First-principles data

Al2O3 (P2/c) / HSE / computed bandgap: 6.30 eV; vs measured: Al2O3 (corundum (alpha), R-3c): optical gap 8.8 eV (300 K, optical spectroscopy)
V5FeRu2 (I4/mmm) / r²SCAN / computed bandgap: 0.00 eV
CeTl5Se4 (#12) / HSE / computed bandgap: 0.78 eV
VO(AsO4) (Pnma) / HSE / computed bandgap: 3.58 eV
V2CaO4 (#20) / HSE / computed bandgap: 2.90 eV; vs measured: V2CaO4 (calcium ferrite type, Pnma): optical gap 0.07 eV (polycrystal, onset of interband conductivity, optical conductivity)
InScNa2Br6 (#146) / r²SCAN+rVV10 / computed bandgap: 2.45 eV
ZnZr4Sc (#15) / r²SCAN / computed bandgap: 0.00 eV
MnCo2Na3O6 (#12) / HSE / computed bandgap: 2.80 eV
Rb3YF6 (I4/mmm) / HSE / computed bandgap: 7.00 eV
RaSr2CoO5 (I4/mcm) / r²SCAN+U / computed bandgap: 0.48 eV
CsKMnCl4 (P21/m) / r²SCAN+U+rVV10 / computed bandgap: 4.60 eV
La3Sb3N (#12) / HSE / computed bandgap: 0.00 eV
PdCs2ClF3 (#38) / HSE / computed bandgap: 3.90 eV
MoW3Na2K2O12 (#38) / HSE / computed bandgap: 0.00 eV
Pd2Sr2Ba3 (#12) / r²SCAN / computed bandgap: 0.00 eV
K2CsI3 (#71) / r²SCAN+rVV10 / computed bandgap: 4.41 eV
GdCmV2O8 (#119) / HSE / computed bandgap: 4.12 eV
C15H11IO2S (#2) / HSE / computed bandgap: 3.45 eV
orthorhombic CsCaI3 (Pnma) / r²SCAN+rVV10 / computed bandgap: 4.41 eV
HfN (#194) / HSE / computed bandgap: 0.00 eV; vs measured: HfN (Fm-3m): band gap 0 eV (a metal, no gap)
Bi2O2Se (#15) / GW (G0W0 from r²SCAN) / computed bandgap: 1.71 eV
Ga2Mn2Si (#164) / HSE / computed bandgap: 0.00 eV
PdCoSb (#129) / HSE / computed bandgap: 0.00 eV
NbGaCaO5 (#15) / HSE / computed bandgap: 4.55 eV